LDA (VWN) predicts that NbRh (space group P2/m) has an electronic DOS in a window of about ±0.2 eV centered on the Fermi energy of 1.031 states/eV per atom.
N12 predicts that monoclinic Cu2 Ga2 S1 Te3 (space group C2) (-1% biaxial strain parallel to (001)) has a calculated minimum vertical band gap of 0.656 eV.
HSE06 hybrid DFT predicts that RuCuZnSn (space group F-43m) has an electronic DOS in a window of about ±0.2 eV centered on the Fermi energy of 0.417 states/eV per atom, an average vF of 7.465 10⁵ m/s and a VRH Poisson's ratio of 0.427.
DFT-LDA predicts that rhombohedral ordered Sc0.5In0.5N (space group R-3m) has a bulk elastic modulus of 211 GPa.
r2SCAN meta-GGA predicts that NiTi martensite has a minimum optical phonon frequency ω_min at the Γ point (imaginary modes negative) of 154.9 1/cm.
DFT (PBEsol) predicts that cubic perovskite potassium zinc fluoride (+1.5% biaxial strain parallel to (001)) (remark: without LO-TO splitting) has a highest-frequency Γ mode without LO–TO splitting of 444 1/cm. In the lab, unstrained KZnF3 (Pm-3m) shows a highest zone-centre phonon of 408.1 cm⁻¹ (single crystal, infrared reflectivity at room temperature).
PET-OMat-S (machine-learned potential) predicts that orthorhombic Ge1 Mo1 Pd1 Si1 (space group Pmn21) (remark: doubtful: it relaxed to a cell whose proportions differ from the given one's by over 8%; without LO-TO splitting) has a highest-frequency Γ mode without LO–TO splitting of 364 1/cm.
r2SCAN meta-GGA gives MgCd2HgSe4 (space group I-42m) a formation energy from the elements of -0.81 eV per atom.